When MoPt2 (Immm) is measured, the volume is 14.77 Å³/atom (diffraction). MEAM (force field) gives MoPt2 (Immm) a volume per atom of 15 Å^3/atom.
SCAN+rVV10 predicts that Sr2Zn2Al (Immm) has a calculated energy band gap of 0.0 eV.
DFT-r2SCAN gives KMgP (P4/nmm) a volume per atom of 25 Å^3/atom.
DFT-r2SCAN predicts that ScTiNO2 (I212121) (remark: without LO-TO splitting) has an ω_max(Γ) of 878 cm⁻¹.
DFT-r2SCAN predicts that RuCu2 (I4/mmm) has a D_calc of 10.28 g/cm3, an average nearest-neighbor distance of 2.535 Å, a unit cell dimension a of 2.535 Å, a c-axis lattice parameter of 11.47 Å and an average distance from the Cu site to its 12 nearest neighbors of 2.581 Å.
DFT (LDA) predicts that Al3Ge (Pm-3m) (remark: without LO-TO splitting) has an ω_max(Γ) of 277 cm⁻¹.
GFN1-xTB (tight binding) gives ordered Si0.375Ge0.625 (Amm2) a lowest optical phonon frequency at Γ (imaginary shown as negative) of 56.93 cm⁻¹.
DFT-HSE06 predicts that TlIn2H3F6 (C2/m) has a calculated energy band gap of 3.2 eV.
AM05 gives BaAuSi3 (I4mm) a density of electronic states g(E) within roughly 0.2 eV on either side of the Fermi level of 0.244 states/eV per atom.
CHGNet 0.3.0 (machine-learned potential) gives CoGe2 (Cmce) (applied [001]–[100] shear of +1.8%) an E_strained − E_unstrained of -0.020 meV/atom and a shearing stress (τ) of -0.102 GPa.
DFT-PBEsol gives RhCu4Al5 (P4/mmm) a density of electronic states g(E) within roughly 0.2 eV on either side of the Fermi level of 0.318 states/eV per atom.
As measured, SiO2 (P3121) has a volume of 12.58 Å³/atom (diffraction). PET-OMAD-S (machine-learned potential) gives pyrite-type SiO2 (Pa-3) a volume per atom of 7 Å^3/atom.
Measurements on unstrained GaAs0.5Sb0.5 (alloy, F-43m) find a band gap of 0.81 eV. M06-SX predicts that ordered GaAs0.5Sb0.5 (Pmm2) (at the lattice parameters of Al2AsSb) has a calculated energy band gap of 0.5 eV.
DFT (LDA) gives MgZnAsI (R-3m) a calculated direct band gap of 0.862 eV.
DFT (LDA) gives ordered Hf0.5Zr0.5Ni (Amm2) a density of electronic states g(E) within roughly 0.2 eV on either side of the Fermi level of 0.652 states/eV per atom and an average band velocity magnitude at EF of 3.229 10⁵ m/s.
DFT (LDA) predicts that MnNi3S4 (P-43m) (-2.25% biaxial strain in the (110) plane) has a density of electronic states g(E) within roughly 0.2 eV on either side of the Fermi level of 0.526 states/eV per atom.